Within DFT (r2SCAN), Pb7SnTe8 (space group Fm-3m) (remark: without LO-TO splitting) is found to have a maximum zone-center phonon frequency (no LO-TO splitting) of 108 cm-1.
Within DFT (r2SCAN), CaCdO2 (space group Pnma) (remark: without LO-TO splitting) is found to have a maximum zone-center phonon frequency (no LO-TO splitting) of 598 cm-1.
TiGeO4 (space group I-4m2) (under biaxial strain of -3.6% in the (110) plane, other dimensions fixed) was studied in DFT (PBEsol) (remark: without LO-TO splitting), where its maximum zone-center phonon frequency (no LO-TO splitting) equals 830 cm-1.
Within rVV10, CsTaOBrF3 (space group P1) (remark: without LO-TO splitting) is found to have a maximum zone-center phonon frequency (no LO-TO splitting) of 585 cm-1.
CaHSCl (space group P6_3mc) (in the SrHSCl lattice) was studied in DFT (r2SCAN) (remark: without LO-TO splitting), where its maximum zone-center phonon frequency (no LO-TO splitting) equals 2705 cm-1.
CrRh4 (space group I4/mmm) was studied in DFT (r2SCAN) (remark: without LO-TO splitting), where its maximum zone-center phonon frequency (no LO-TO splitting) equals 275 cm-1.
CdI2-type SiS2 (space group P-3m1) (-0.5% uniaxial strain along [11-20]) was studied in rev-vdW-DF2 (remark: without LO-TO splitting), where its maximum zone-center phonon frequency (no LO-TO splitting) equals 561 cm-1. As measured, unstrained SiS2 (bulk chain structure of edge-sharing tetrahedra, Ibam) has a highest zone-centre phonon of 630 cm⁻¹ (Raman).
NiAl4 (space group R-3m) was studied in DFT (r2SCAN) (remark: without LO-TO splitting), where its maximum zone-center phonon frequency (no LO-TO splitting) equals 351 cm-1.
Within hybrid DFT (HSE06), VPd3 (space group Pm-3m) (+2.4% isotropic strain within the (111) plane) (remark: not the ground state; without LO-TO splitting) is found to have a maximum zone-center phonon frequency (no LO-TO splitting) of 196 cm-1.
Within PET-OMat-S+D3(BJ) (machine-learned potential), AlBP2 (space group R3m) (pressure: 6 GPa) (remark: without LO-TO splitting) is found to have a maximum zone-center phonon frequency (no LO-TO splitting) of 750 cm-1.
Within HISS, KMgCuS2 (space group P2/c) (at 1.5 GPa) (remark: without LO-TO splitting) is found to have a maximum zone-center phonon frequency (no LO-TO splitting) of 427 cm-1.
Within MACE-MPA-0 (machine-learned potential), In2CuGa3O6 (space group C2/m) (-3% isotropic strain within the (001) plane) (remark: without LO-TO splitting) is found to have a maximum zone-center phonon frequency (no LO-TO splitting) of 624 cm-1.
Within rVV10, epsilon-InSe (space group P-6m2) (under uniaxial strain of +0.5% in the [11-20] direction) (remark: without LO-TO splitting) is found to have a maximum zone-center phonon frequency (no LO-TO splitting) of 211 cm-1. In the lab, unstrained InSe (P-6m2) shows a highest zone-centre phonon of 226 cm⁻¹ (Raman scattering).
Within DFT (PBEsol), hexagonal LiO (remark: without LO-TO splitting) is found to have a maximum zone-center phonon frequency (no LO-TO splitting) of 825 cm-1. In the lab, it shows a highest zone-centre phonon of 790 cm⁻¹ (powder, Raman).
Ca3AlO (space group Pm-3m) (under uniaxial strain of +0.5% in the [110] direction) was studied in hybrid DFT (HSE06) (remark: doubtful: the k-mesh, or the interpolation on it, may be too coarse; without LO-TO splitting), where its maximum zone-center phonon frequency (no LO-TO splitting) equals 284 cm-1.
Within DFT (PBEsol), Th2N2Se (space group P-3m1) (under uniaxial strain of +1% in the [1-100] direction) (remark: without LO-TO splitting) is found to have a maximum zone-center phonon frequency (no LO-TO splitting) of 486 cm-1.
Ti2Ru3Sb2 (space group R3m) was studied in PET-MAD-S 1.6 (machine-learned potential) (remark: without LO-TO splitting), where its maximum zone-center phonon frequency (no LO-TO splitting) equals 272 cm-1.
Within DFT (PBEsol), Nb3Au (space group Pm-3n) (+3% isotropic strain within the (111) plane) (remark: without LO-TO splitting) is found to have a maximum zone-center phonon frequency (no LO-TO splitting) of 232 cm-1.
Within DFT (r2SCAN), SrAgSi3 (space group I4mm) (+1.2% isotropic strain within the (110) plane) (remark: without LO-TO splitting) is found to have a maximum zone-center phonon frequency (no LO-TO splitting) of 347 cm-1.
Te2Se (space group R3m) (pressure: 0.5 GPa) was studied in PET-MAD-S 1.6+D3(BJ) (machine-learned potential) (remark: without LO-TO splitting), where its maximum zone-center phonon frequency (no LO-TO splitting) equals 222 cm-1.
Within DFT (PBEsol), Cs2AgBr (space group P4/mmm) (remark: without LO-TO splitting) is found to have a maximum zone-center phonon frequency (no LO-TO splitting) of 74 cm-1.
Within PET-OMat-S (machine-learned potential), B2 CoSi (shear strain of +6.75% between the [001] and [110] directions) (remark: without LO-TO splitting) is found to have a maximum zone-center phonon frequency (no LO-TO splitting) of 339 cm-1. Measurements on unstrained CoSi (B20 cubic, P213) find a highest zone-centre phonon of 423.4 cm⁻¹ (single crystal, 40 K, inelastic neutron scattering).
In2Al2P3As (space group P-4m2) (under uniaxial strain of -1.5% in the [110] direction) was studied in GFN1-xTB (tight binding) (remark: without LO-TO splitting), where its maximum zone-center phonon frequency (no LO-TO splitting) equals 373 cm-1.
In3Ga2P4Sb (space group Cm) was studied in hybrid DFT (HSE06) (remark: without LO-TO splitting), where its maximum zone-center phonon frequency (no LO-TO splitting) equals 360 cm-1.